We ran rVV10 on a nanosheet of BiTe₂ (bismuth telluride) in C2/m, #12 (2 layers) and found that its me* is 0.37 m₀. When the (110) facet of Mo-Pd compound MoPd₂ in Cmcm, #63 (8.3 Å film) is calculated with HSE06, the vacuum work function is 4.07 eV. When the Nb-Au compound NbAu₂ in P6/mmm, #191 is calculated with HSE06, the electronic DOS in a window of about ±0.4 eV centered on the Fermi energy is 0.257 states/eV per atom. When the Ru-Co-Ni-Ag compound RuCoNi₃Ag₃ in P1, #1 is calculated with PBEsol+DMFT, the max. long-lived d moment (PM state) is 1.320 Bohr magnetons, the max. instantaneous d moment is 1.740 Bohr magnetons and the quasiparticle mass renormalization is 2.648. We ran PBEsol on a slab model of the (110) surface of Mg-Ru-Ga compound MgRuGa (about 14 Å thick, with In for the outermost Ga) and found that its electronic DOS in a window of about ±0.2 eV centered on the Fermi energy is 0.645 states/eV per atom. We ran EV93 on the (010) surface of Al5P4Sb in Cm (7.9 Å film) and found that its IP is 5.25 eV. We ran r2SCAN on the Hf-Zr-Pd compound Hf₂ZrPd₉ in P4/mmm, #123 and found that its length of lattice vector a is 3.987 Å and its c lattice constant is 11.96 Å. We ran PBEsol on magnesium at the iron position in D019 Fe₃Sn (1 in 18) and found that its electronic DOS in a window of about ±0.4 eV centered on the Fermi energy is 0.798 states/eV per atom, its spin polarization around the Fermi energy is -25.46 %, its net spin magnetisation per cell is 37.19 Bohr magnetons and its largest single-site spin moment (m_max) is 2.304 Bohr magnetons. We ran r2SCAN on the (001) surface of Ta2NbC3 in Cmcm (4.4 Å film) and found that its vacuum work function is 3.21 eV. Experimentally, bulk HfIrGe (Pnma) has a band gap of 0 eV (a metal, no gap). We ran HSEsol on the (100) facet of HfIrGe (hafnium iridium germanide) in Pnma, #62 (12.9 Å film) and found that its computed energy gap is 0.00 eV. We ran TASK on the (110) surface of MgScNiCu in F-43m (6.6 Å film) and found that its electronic DOS in a window of about ±0.2 eV centered on the Fermi energy is 0.716 states/eV per atom. We ran r2SCAN on gallium at the zinc position in La-Pd-Zn compound LaPdZn in Pnma, #62 (1 in 8) and found that its electronic DOS in a window of about ±0.4 eV centered on the Fermi energy is 0.615 states/eV per atom. When a neutral oxygen vacancy defect (site 1 of 3) in Ti₄O (titanium oxide) in Pmmm, #47 (30-atom cell, Ti-rich) is calculated with LDA (remark: doubtful: it includes the strain energy of another functional's geometry), the formation energy E_f is 0.13 eV. We ran HSE06 on a neutral Pt vacancy (next to 6 Cu and 6 Pt) in Pt7Cu2 in P-31m (27-atom cell) and found that its electronic DOS in a window of about ±0.4 eV centered on the Fermi energy is 0.685 states/eV per atom. We ran HSE06 on the neutral zirconium self-interstitial in Zr-Ir-In compound ZrIrIn₅ in P4/mmm, #123 (28-atom cell) and found that its electronic DOS in a window of about ±0.4 eV centered on the Fermi energy is 0.358 states/eV per atom. We ran vdW-DF3-opt1 on a neutral nitrogen vacancy defect (site 1 of 6) in Zr₂TiNb₃N₆ (zirconium titanium niobium nitride) in P3m1, #156 (48-atom cell) and found that its electronic DOS in a window of about ±0.4 eV centered on the Fermi energy is 0.381 states/eV per atom.